Q: What does HSE06 give for SrCuTe2O6 [C2/c]?
A: The calculated band gap is 3.79 eV.

Q: What does r²SCAN give for TiGaSr2O6 [Fm-3m]?
A: The calculated band gap is 0.00 eV.

Task: estimate the HSE06 result for PdCuP [F-43m].
Answer: calculated band gap 0.00 eV

Task: estimate the r²SCAN+U result for MgCeNaCl6 [P-31c].
Answer: calculated band gap 2.16 eV

Q: What does HSE06 give for ZrHfSi2 [Pmn21]?
A: The calculated band gap is 0.00 eV.

Task: estimate the r²SCAN result for Zr6Co16Ge7 [Fm-3m].
Answer: calculated band gap 0.00 eV

Task: estimate the HSE06 result for RuZrI6 [P31m].
Answer: calculated band gap 2.32 eV

Q: What does HSE06 give for As3P [Cmcm]?
A: The calculated band gap is 0.00 eV.

Task: estimate the HSE06 result for Li3PuSb2 [P-3m1].
Answer: calculated band gap 0.45 eV

Q: What does HSE06 give for BaBe2As2O8 [P-3m1]?
A: The calculated band gap is 5.96 eV.

Experimentally, VCu3S4 (P-43m) has an optical gap of 1.3 eV (at an unstated temperature, by infrared absorption).
Q: What does HSE06 give for sulvanite VCu3S4 [P-43m]?
A: The calculated band gap is 2.04 eV.

Q: What does r²SCAN+rVV10 give for CaLaCuTeS2 [Cmcm]?
A: The calculated band gap is 1.03 eV.